Simulation summary

| Compound | Symmetry | Theory | Remark | Mean atomic volume [A^3/atom] | experiment |
|---|---|---|---|---|---|
| tungsten tetraboride | P6$_{3}$/mmc, hexagonal | PBEsol, at 300 K with vibrations, on the crystal relaxed again in that | - | 8.3 | - |
| sodium barium copper sulfide NaBa$_{2}$Cu$_{3}$S$_{5}$ | C2/m, monoclinic | vdW-DF3-opt2 | - | 20.9 | volume = 21.12 Å³/atom (150 K, diffraction) |
| rocksalt chromium nitride | - | DFT (PBEsol) | - | 8.4 | volume = 8.92 Å³/atom (diffraction) |
| Ba5Ta4O15 | P-3m1 | MS2 | - | 14.3 | volume = 14.23 Å³/atom (diffraction) |
| K3Ta2AsS11 | Cc | revPBE+D3 | - | 23.4 | volume = 24.22 Å³/atom (100 K, diffraction) |
| barium thorium selenide Ba$_{3}$ThSe$_{7}$ | Imm2, orthorhombic | B3LYP | - | 33.8 | - |
| strontium thiogallate | Fddd, orthorhombic | RPBE | - | 25.6 | - |
| spinel CdCr2S4 | Fd-3m | rVV10 | - | 19.8 | volume = 19.05 Å³/atom (diffraction) |
| anosovite-type tantalum(V) nitride | - | B3LYP | - | 13.0 | volume = 12.73 Å³/atom (diffraction) |
| europium | Im-3m, cubic | optB86b-vdW | - | 38.7 | - |
| zincblende boron antimonide | - | AM05 | - | 17.8 | - |
| mercury chromium selenide | Fd-3m, cubic | DFT (PBEsol) | - | 21.8 | - |
| aluminum iodide | P2$_{1}$/c, monoclinic | vdW-DF-cx | - | 40.3 | volume = 41.17 Å³/atom (diffraction) |
| chromia | R-3c, rhombohedral | PBEsol, at 300 K with vibrations, on the crystal relaxed again in that | - | 9.4 | volume = 9.64 Å³/atom (diffraction) |
| monoclinic boron sulfide | - | vdW-DF-cx | - | 19.4 | volume = 20.04 Å³/atom (diffraction) |
| zincochromite (zinc chromite) | - | vdW-DF-cx | - | 10.2 | volume = 10.32 Å³/atom (298 K, diffraction) |
| titanium aluminum nitride Ti$_{2}$AlN | P6$_{3}$/mmc, hexagonal | PBE+D3 | - | 12.8 | - |
| uranium tetraboride | P4/mbm, tetragonal | r2SCAN+D3 | - | 10.0 | volume = 9.97 Å³/atom (diffraction) |
| antifluorite magnesium plumbide | - | vdW-DF3-opt2 | - | 27.0 | volume = 26.62 Å³/atom (diffraction) |
| hercynite (iron aluminate) | - | r2SCAN+U | - | 9.7 | volume = 9.69 Å³/atom (diffraction) |
| K2SiO3 | P21/c | PBE0 | it relaxed far from the starting structure | 17.2 | volume = 16.80 Å³/atom (diffraction) |
| haydeeite (Cu$_{3}$Mg(OH)$_{6}$Cl$_{2}$) | - | LAK | - | 11.1 | volume = 10.88 Å³/atom (293 K, diffraction) |
| thorium oxytelluride | P4/nmm, tetragonal | vdW-DF2 | it relaxed far from the starting structure | 26.6 | volume = 21.27 Å³/atom (100 K, diffraction) |
| ferroelectric sodium nitrite | - | r2SCAN0 | - | 12.8 | volume = 13.00 Å³/atom (30 K, diffraction) |
| potassium tetrasilicate wadeite | - | vdW-DF3-opt2 | - | 12.1 | volume = 12.00 Å³/atom (diffraction) |
| antifluorite diberyllium boride | - | DFT-LDA | - | 7.6 | volume = 8.49 Å³/atom (diffraction) |
| Pb$_{4}$V$_{2}$O$_{4}$(Se$_{2}$O$_{5}$)(SeO$_{3}$)$_{4}$ | Fdd2, orthorhombic | RPBE | it relaxed far from the starting structure | 20.4 | volume = 15.07 Å³/atom (296 K, diffraction) |
| cubic Laves phase YRh$_{2}$ | - | r2SCANh | - | 17.4 | volume = 17.56 Å³/atom (diffraction) |
| Ba$_{3}$Ho$_{2}$P$_{4}$S$_{16}$ | Pbcn, orthorhombic | AM05 | - | 24.8 | volume = 24.58 Å³/atom (293 K, diffraction) |
| NaI | Fm-3m | PET-MAD (a learned potential that was trained on r2SCAN), at its own relaxed structure and not DFT's | - | 33.1 | volume = 33.90 Å³/atom (diffraction) |
| lutetium nickel carbide LuNiC$_{2}$ | Amm2, orthorhombic | OFR2 | - | 11.3 | - |
| FeB-type TiSi | Pnma | r2SCAN+rVV10 | - | 14.7 | - |